Computed values

PET-OMat-S (machine-learned potential) predicts that MnCoGa (I4mm) has a cell volume per atom of 12.8 Å³ per atom.
SOGGA predicts that tetragonal Ta₅Nb₃ (P4/mmm, No. 123) ((001) in-plane biaxial strain of -0.75%) has a cell volume per atom of 17.4 Å³ per atom.
PET-OMat-S (machine-learned potential) gives tetragonal Ga₅Bi₂AsSb₂ (I4̄m2, No. 119) a cell volume per atom of 30.1 Å³ per atom.
hybrid DFT (HSE06) gives tetragonal zinc silicate (I4̄2d, No. 122) (5 GPa) a cell volume per atom of 11.1 Å³ per atom. When Zn2SiO4 (R-3) at ambient pressure is measured, the volume is 12.52 Å³/atom (diffraction).
HSE06+D3(BJ) gives C6HBr2N3O6 (C2) (at 3 GPa) a cell volume per atom of 12.3 Å³ per atom. In the lab, C6HBr2N3O6 (C2) at ambient pressure shows a volume of 14.61 Å³/atom (296 K, diffraction).
PET-OMat-S (machine-learned potential) gives rhombohedral NaFeF₆ (R3̄, No. 148) a cell volume per atom of 13.3 Å³ per atom.
PET-OMat-S+D3(BJ) (machine-learned potential) predicts that tetragonal antimonyl chloride (P4/nmm, No. 129) has a cell volume per atom of 17.5 Å³ per atom. In experiments on SbOCl (P21/c), the volume is 22.66 Å³/atom (diffraction).
hybrid DFT (HSE06) predicts that tetragonal LaNi₂S₄ (I4₁/a, No. 88) (ferromagnetic (001) sheets with alternating magnetization) (remark: doubtful) has a cell volume per atom of 19.7 Å³ per atom.
DFT-PBEsol gives tetragonal Ti₂CoCu (P4/mmm, No. 123) a cell volume per atom of 13.3 Å³ per atom.
rMS-RPBEl predicts that trigonal V₂Nb₃MoC₄ (P3m1, No. 156) has a cell volume per atom of 12.2 Å³ per atom.
DFT (r2SCAN) predicts that tetragonal indium bismuthide (P4/nmm, No. 129) ((110) in-plane biaxial strain of +2.4%) has a cell volume per atom of 32.4 Å³ per atom. In the lab, unstrained InBi (P4/nmm) shows a volume of 29.88 Å³/atom (diffraction).
PET-MAD-S 1.6+D3(BJ) (machine-learned potential) gives ZrSn2S4Se2 (C2/m) (+3% biaxial strain in the (001) plane) a cell volume per atom of 24.9 Å³ per atom.